{"formula": "LuSc3Hf2C4", "sg": "C2", "xc": "PET-MAD-S 1.6 (machine-learned potential)", "E_form [eV per atom]": -0.72}
{"formula": "Sr4GeS5", "sg": "I4/mmm", "xc": "DFT (r2SCAN)", "E_form [eV per atom]": -1.97}
{"formula": "Hf2TiRh3", "sg": "P4/mmm", "xc": "DFT (r2SCAN)", "E_form [eV per atom]": -0.84}
{"formula": "cristobalite-type PNO", "sg": "I2_12_12_1", "xc": "DFT (r2SCAN)", "E_form [eV per atom]": -1.36, "experiment": "PNO (alloy, I-42d): formation enthalpy -371.7 kJ/mol (298 K, high-temperature solution calorimetry in sodium molybdate melt)"}
{"formula": "TaW2", "sg": "Fd-3m", "xc": "TPSS", "E_form [eV per atom]": 0.07}
{"formula": "WRu2Cu", "sg": "Ama2", "xc": "hybrid DFT (HSE06)", "E_form [eV per atom]": 0.12}
{"formula": "In4BPAs4", "sg": "Imm2", "xc": "DFT (LDA)", "E_form [eV per atom]": 0.03}
{"formula": "Ru2Ge", "sg": "P-62m", "xc": "DFT (r2SCAN)", "E_form [eV per atom]": 0.04}
{"formula": "TlGaSe2", "sg": "Pmn2_1", "xc": "DFT (LDA)", "E_form [eV per atom]": -0.33}
{"formula": "TaRu2In", "sg": "Fm-3m", "xc": "DFT-PBEsol", "E_form [eV per atom]": -0.32}
{"formula": "tetragonal YNbO4", "xc": "DFT (r2SCAN)", "E_form [eV per atom]": -3.52}
{"formula": "B2NP", "sg": "P-4m2", "xc": "PET-OMat-S (machine-learned potential)", "E_form [eV per atom]": -0.32}
{"formula": "ordered Ba0.5Sr0.5PdP", "sg": "P-3m1", "xc": "DFT (LDA)", "E_form [eV per atom]": -1.02}
{"formula": "VMo2AlC2", "sg": "P6_3/mmc", "xc": "SevenNet-0 (machine-learned potential)", "E_form [eV per atom]": -0.35}
{"formula": "Zn2Ag2Al", "sg": "I4/mmm", "xc": "DFT (r2SCAN)", "E_form [eV per atom]": 0.00}
{"formula": "K2SnGeBr6", "sg": "R3", "xc": "DFT (r2SCAN)", "E_form [eV per atom]": -1.33}